We ran r²SCAN on Cu10InSn (space group C2/m) and found that its V/N is 13.1 A^3/atom.
When orthorhombic Ag₆BiSb (space group Pmm2, #25) is calculated with r²SCAN, the V/N is 20.0 A^3/atom.
When Ta2Nb2Au (space group C2/m) is calculated with MACE-MPA-0 (machine-learned potential), the V/N is 18.0 A^3/atom.
We ran HISS on tetragonal MgCd₂HgTe₄ (space group P4̄2m, #111) and found that its V/N is 34.4 A^3/atom.
When tetragonal ZnHgS₂ (space group P4̄m2, #115) is calculated with r²SCAN, the V/N is 22.6 A^3/atom.
When Al5P3As2 (space group Imm2) (at 4 GPa) is calculated with HSE06, the V/N is 20.5 A^3/atom.
We ran BLYP on Hg3SeTe2 (space group I-4m2) (-2.25% uniaxial strain along [100]) and found that its V/N is 37.6 A^3/atom.
We ran PBEsol on monoclinic V₃GaO₈ (space group Cm, #8) and found that its V/N is 11.1 A^3/atom.
When tetragonal Li₂CaOTe (space group P4/mmm, #123) is calculated with PBEsol, the V/N is 17.0 A^3/atom.
When rhombohedral BiGa₃S₂Te₄ (space group R3m, #160) is calculated with rVV10, the V/N is 27.2 A^3/atom.
We ran SevenNet-l3i5 (machine-learned potential) on tetragonal GeSnSe₂ (space group P4/mmm, #123) and found that its V/N is 25.5 A^3/atom.
When tetragonal Ti₂ZrVGe₂ (space group P4̄m2, #115) is calculated with vdW-DF3-opt2, the V/N is 16.5 A^3/atom.
We ran HSE06 on tetragonal AgBSe₂ (space group I4̄2d, #122) and found that its V/N is 19.1 A^3/atom.
We ran N12 on monoclinic MgCu₂SnSe₃Te (space group Cm, #8) and found that its V/N is 25.1 A^3/atom.
We ran LDA on Cl (space group I4/m) and found that its V/N is 25.2 A^3/atom. As measured, Cl (Cmce) has a volume of 27.89 Å³/atom (55 K, diffraction).
When trigonal TiZr₃SSe₇ (space group P3m1, #156) is calculated with rVV10, the V/N is 24.8 A^3/atom.
We ran PBEsol on GeSi2C3 (space group Cm) (-1% biaxial strain in the (001) plane) and found that its V/N is 11.1 A^3/atom.
We ran PBEsol on tetragonal Mg₃Sc₄Ta (space group P4/mmm, #123) and found that its V/N is 21.9 A^3/atom.
We ran HSE12s on tetragonal BaCa₄Zn (space group P4/mmm, #123) and found that its V/N is 41.3 A^3/atom.
We ran PET-OMAD-S+D3(BJ) (machine-learned potential) on γ′-gallium monoselenide (at 3 GPa) and found that its V/N is 21.6 A^3/atom. Experimentally, GaSe (P63/mmc) at ambient pressure has a volume of 24.13 Å³/atom (diffraction).
We ran AM05 on tetragonal Sc₂NiTl (space group P4/mmm, #123) and found that its V/N is 18.8 A^3/atom.
We ran r²SCAN on monoclinic SrSiNb₂O₈ (space group C2/m, #12) and found that its V/N is 14.3 A^3/atom.
We ran GAM on CoSb2-type iridium dinitride (ε_[100] = -0.75%, uniaxial) and found that its V/N is 9.4 A^3/atom.
When MgHf3As4 (space group Pm-3m) is calculated with vdW-DF3-opt1, the V/N is 19.6 A^3/atom.
When rhombohedral KNa₂Au₃SbAs (space group R3m, #160) is calculated with r²SCAN, the V/N is 25.3 A^3/atom.
When orthorhombic Sn₂CSi₅ (space group Cmm2, #35) is calculated with SCAN, the V/N is 20.3 A^3/atom.
When monoclinic GeHfN₂O (space group Cm, #8) is calculated with PBEsol, the V/N is 17.5 A^3/atom.
When orthorhombic MgIn₃ (space group Fmmm, #69) is calculated with r²SCAN, the V/N is 24.3 A^3/atom.
We ran r²SCAN on monoclinic Na₂ZnSnSTe₃ (space group Cm, #8) and found that its V/N is 32.8 A^3/atom.
We ran r²SCAN on tetragonal MgCdZn₂O₄ (space group I4̄m2, #119) and found that its V/N is 10.7 A^3/atom.
We ran MS-B86bl on trigonal SrMg₂SbBi (space group P3m1, #156) and found that its V/N is 32.0 A^3/atom.
When orthorhombic MgSi (space group Pnma, #62) is calculated with vdW-DF-cx, the V/N is 19.2 A^3/atom.